| compound | space group | case | experiment | method | remark | result |
|---|---|---|---|---|---|---|
| cubic ordered SrHf0.5Ti0.5O3 | Fm-3m | +2.4% (001) biaxial strain, out-of-plane dimension fixed | - | PBE | - | me* 0.71 mₑ |
| tetragonal Sc2InN3 | I4/mmm | - | - | PBEsol | - | average volume per atom 11.6 Å³ per atom |
| trigonal tin dioxide | P3_221 | - | SnO2 (P42/mnm): band gap = 3.6 eV (300 K, optical) | PBE+D3 | - | calculated lowest direct bandgap 1.886 eV |
| rhombohedral Zn3GeO4 | R3m | - | - | rev-vdW-DF2 | - | calculated band gap 0.20 eV |
| hcp tantalum | P6_3/mmc | - | Ta (cubic, Im-3m): density = 16.6 g/cm³ | PBE | - | mass per unit volume 16.03 g/cm3; average nearest-neighbor distance 2.904 Å; lattice parameter a 2.904 Å; lattice parameter c 5.132 Å; mean bond length between the Ta site and its 12 nearest neighbours 2.985 Å |
| rhombohedral ScBiAl2O6 | R3 | biaxial ε∥ = +3%, (0001) plane | - | PBE | - | calculated band gap 2.86 eV |
| rhombohedral Na2Nb2O3S3 | R3 | - | - | PBE | - | lattice parameter a 6.076 Å; lattice parameter c 16.04 Å; mass per unit volume 3.652 g/cm3; average nearest-neighbor distance 2.180 Å |
| CuAl5 | P-3m1 | -4.5% uniaxial strain along [0001], other dimensions held | - | MACE-MPA-0 (machine-learned potential) | without LO-TO splitting | ω_max(Γ) 329 cm-1 |
| Fe6Co5Ni | Cmmm | +1% biaxial strain in the (100) plane | - | PET-OMat-S (machine-learned potential) | - | average volume per atom 11.5 Å³ per atom |
| cubic titanium orthosilicate | F-43m | - | - | PBEsol | - | aggregate compressional wave velocity VP 8.938 km s⁻¹; S-wave velocity of the polycrystalline material 3.695 km s⁻¹; Debye temperature ΘD from the average sound velocity 454.0 K |
| TaSbS5 | I4mm | - | - | MACE-MPA-0 (machine-learned potential) | without LO-TO splitting | ω_max(Γ) 443 cm-1 |
| tetragonal Mg2HgSeTe2 | I-4m2 | - | - | PBEsol | - | mass per unit volume 5.179 g/cm3; average nearest-neighbor distance 2.697 Å; lattice parameter a 4.500 Å; lattice parameter c 18.47 Å; mean bond length between the Mg site and its 4 nearest neighbours 2.691 Å |